Formula	Symmetry	System	Theory	Computed band gap [eV]	measured
Ge₆SiC	P3m1, No. 156	+0.75% biaxial strain in the (0001) plane	PBEsol	0.0	-
BaRh₆Si₄	P-6m2, No. 187	-	SOGGA	0.0	-
MgSi	P2₁/m, No. 11	-	r2SCAN	0.0	-
KTlInNbTe₄	I222, No. 23	-	LAK	1.1	-
MgCdSe₂	P-4m2, No. 115	on the lattice of MgCdS2	HSE06	2.8	-
TaPtAl2	Cmmm	-	HSE06	0.0	-
Ag₂MgGeSeTe₃	Cm, No. 8	-	LAK	0.5	-
SrNb₂O₆	C2/m, No. 12	-	PBEsol	3.6	SrNb2O6 (P21/c): band gap 4.18 eV (powder, UV-vis diffuse reflectance absorption edge)
W₂SnS₃Se₃	Cm, No. 8	-	GW (G₀W₀@r2SCAN)	0.7	-
SnGe₂SiTe₈	P-4, No. 81	-	sX-LDA	0.4	-
RbNa₂As	Fm-3m, No. 225	-	vdW-DF3-opt1	0.5	-
SrCaZn₄Bi₄	C2/m, No. 12	-	HSE12s	0.0	-
beta-SeO₂	-	+0.8% biaxial strain in the (001) plane	HSE06+D3(BJ)	5.2	-
FePTe	P2₁/c, No. 14	on the lattice of FeAsTe	r2SCAN	0.9	-
HfPtSSe₃	P3m1, No. 156	-	HSE06+D3(BJ)	0.4	-
HfPtS3Te	P3m1	-	rVV10	0.0	-